First-principles data

Q: What does WC give for monoclinic Al3InO6 (Cm) ((100) plane strained biaxially by -1.5%)?
A: The hole mass (harmonic mean over directions) is 2.977 m_e.

Task: estimate the PBEsol result for orthorhombic Al2Ga2SbAs3 (Amm2).
Answer: formation energy -0.28 eV/atom

Task: estimate the SevenNet-0 (machine-learned potential) result for rock-salt HfC ((001) plane strained biaxially by +0.5%) (remark: without LO-TO splitting).
Answer: highest zone-center phonon frequency 362 cm-1

Q: What does PBEsol give for rhombohedral Li4NCl (R-3m) ((0001) biaxial strain, ε∥ = -3%, ε⊥ = 0) (remark: without LO-TO splitting)?
A: The highest zone-center phonon frequency is 637 cm-1.

Q: What does r²SCAN give for rhombohedral Al3ScO6 (R3)?
A: The hole mass (harmonic mean over directions) is 1.201 m_e.

Task: estimate the LDA result for cubic SnAuInLi (F-43m) (remark: doubtful).
Answer: mean Fermi velocity 8.776 10⁵ m/s

Q: What does PBEsol give for full-Heusler SnMnNi2?
A: The density of states within about 0.2 eV of the Fermi level is 0.658 states/eV per atom, the mean Fermi velocity is 4.405 10⁵ m/s, the spin polarisation near the Fermi level is -27.73 %, the largest spin moment on one atom is 3.466 μB, the Drude plasma energy (mean over directions) is 5.716 eV and the resistivity times mean free path, ρλ (mean over directions) is 8.765 10⁻¹⁶ Ω m².

Experiment gives unstrained ReO3 (Pm-3m) a volume of 13.02 Å³/atom (diffraction).
Task: estimate the r²SCAN result for cubic ReO3 (uniaxial strain ∥ [001]: +2%).
Answer: volume 13.6 Å³/atom

In experiments on unstrained Si3N4 (cubic spinel, Fd-3m), the band gap is 4.8 eV (powder, soft X-ray absorption and emission spectroscopy).
Task: estimate the HSE06@PBE result for β-Si3N4 (P63/m) (+2% uniaxial strain along [1-100]).
Answer: computed smallest direct gap 5.994 eV

Q: What does PBEsol+D3 give for orthorhombic PbAlCu6 (Pmm2)?
A: The density of states within about 0.2 eV of the Fermi level is 0.297 states/eV per atom.

Q: What does r²SCAN give for TaW3S8 (Pmm2) (+1% biaxial strain in the (010) plane)?
A: The density of states within about 0.4 eV of the Fermi level is 0.197 states/eV per atom.

Task: estimate the LDA result for rhombohedral Ge2SSe (R-3m).
Answer: volume 19.7 Å³/atom

Q: What does PBE give for TiCr3O6 (R3) (+3% shear strain between [1-100] and [0001])?
A: The density of states within about 0.2 eV of the Fermi level is 0.399 states/eV per atom, the spin polarisation near the Fermi level is -96.00 %, the largest spin moment on one atom is 2.354 μB, the energy relative to the unstrained cell is 2.723 meV/atom and the shear stress is 3.064 GPa.

In the lab, LiCl (Fm-3m) shows an electronic permittivity of 2.8 (from n squared) and a refractive index of 1.662 (at 589 nm, 298 K).
Q: What does PBE+D3 give for LiCl (Pm-3m)?
A: The mean electronic relative permittivity is 3.103, the long-wavelength refractive index (mean over directions) is 1.762 and the birefringence (extraordinary less ordinary index) is 0.000.

In experiments on TiO2 (P42/mnm), the static permittivity is 96 (rutile).
Task: estimate the PBEsol result for rutile (TiO2) (remark: doubtful).
Answer: static dielectric constant 449.6

In the lab, unstrained Ca3Cu2O4Cl2 (I4/mmm) shows a band gap of 1.4 eV (single crystal, 77 K, scanning tunnelling spectroscopy).
Q: What does TPSS give for Ca3Cu2O4Cl2 (I4/mmm) (+0.5% biaxial strain in the (001) plane)?
A: The computed band gap is 0.00 eV.

Q: What does r2SCAN+rVV10 give for trigonal InBNP (P3m1)?
A: The density of states within about 0.2 eV of the Fermi level is 0.182 states/eV per atom and the mean Fermi velocity is 10.68 10⁵ m/s.

Task: estimate the PBE0@PBE result for orthorhombic LaSb3O9 (C2221).
Answer: computed smallest direct gap 4.102 eV

Q: What does TPSS give for CSi3 (P3m1)?
A: The density of states within about 0.2 eV of the Fermi level is 0.221 states/eV per atom and the mean Fermi velocity is 5.136 10⁵ m/s.

Task: estimate the rigid-ion Morse (force field) result for LiNbO3-type ZnTiO3 (R3c).
Answer: volume 10.1 Å³/atom

Task: estimate the PBEsol result for orthorhombic GeSi7 (Amm2) ((100) plane strained biaxially by -1%).
Answer: longest distance from Si to its first shell of neighbours 2.381 Å

Task: estimate the r²SCAN result for trigonal Al3P2As (P-3m1).
Answer: volume 16.7 Å³/atom

Task: estimate the LDA+U result for orthorhombic TiSiO4 (Cmmm).
Answer: lowest optical phonon at the zone centre (negative if imaginary) 136.6 cm⁻¹

In the lab, GaAgS2 (I-42d) shows a band gap of 2.62 eV (298 K).
Task: estimate the PBE0@PBE result for chalcopyrite GaAgS2 (I-42d).
Answer: computed band gap 2.75 eV

Q: What does vdW-DF give for orthorhombic Ti2HfSrBa2O9 (Cmmm) (remark: doubtful)?
A: The hole mass (harmonic mean over directions) is 1.308 m_e.

Q: What does PBEsol give for tetragonal Pb3Na (P4/mmm) (remark: doubtful: the k-mesh, or the interpolation on it, may be too coarse)?
A: The shear modulus (Hill average) is 8.64 GPa, the Young's modulus (Hill average) is 24.10 GPa, the elastic constant C11 is 45.82 GPa, the elastic constant C12 is 38.79 GPa, the elastic constant C13 is 32.47 GPa and the elastic constant C33 is 47.32 GPa.

Task: estimate the PBEsol result for orthorhombic SnZrPb2O6 (Pmm2).
Answer: density 8.494 g/cm³, mean distance to the nearest neighbour 2.129 Å, lattice constant a 4.109 Å, lattice constant b 8.174 Å, lattice constant c 4.193 Å and mean distance from the Sn site to its 5 nearest neighbours 2.046 Å

Q: What does MACE-MPA-0+D3(BJ) (machine-learned potential) give for cubic Ti2SrBaO6 (Fm-3m)?
A: The shear modulus (Hill average) is 113.7 GPa, the Young's modulus (Hill average) is 282.2 GPa, the elastic constant C11 is 318.4 GPa, the elastic constant C12 is 112.7 GPa, the elastic constant C44 is 121.7 GPa and the Poisson's ratio (Hill average) is 0.240.

Q: What does WC give for AgAl3 (C2/m) (+1.6% biaxial strain in the (001) plane) (remark: doubtful: the k-mesh, or the interpolation on it, may be too coarse)?
A: The density of states within about 0.2 eV of the Fermi level is 0.317 states/eV per atom.

Q: What does LDA give for orthorhombic Zn3HgTe4 (Amm2) (uniaxial strain ∥ [010]: -2%)?
A: The mean electron effective mass is 0.06 m_e.

In the lab, ThSi2 (tetragonal, I41/amd) shows a density of 7.79 g/cm³.
Q: What does r²SCAN give for ThSi2 (I4/mmm)?
A: The density is 7.773 g/cm³, the mean distance to the nearest neighbour is 2.743 Å, the lattice constant a is 3.453 Å, the lattice constant c is 10.33 Å and the shortest distance from Th to another atom is 3.029 Å.

Task: estimate the PBE0@PBE result for monoclinic Zn5Mg3SSe7 (Pm) ((010) plane strained biaxially by +3%).
Answer: computed smallest direct gap 2.923 eV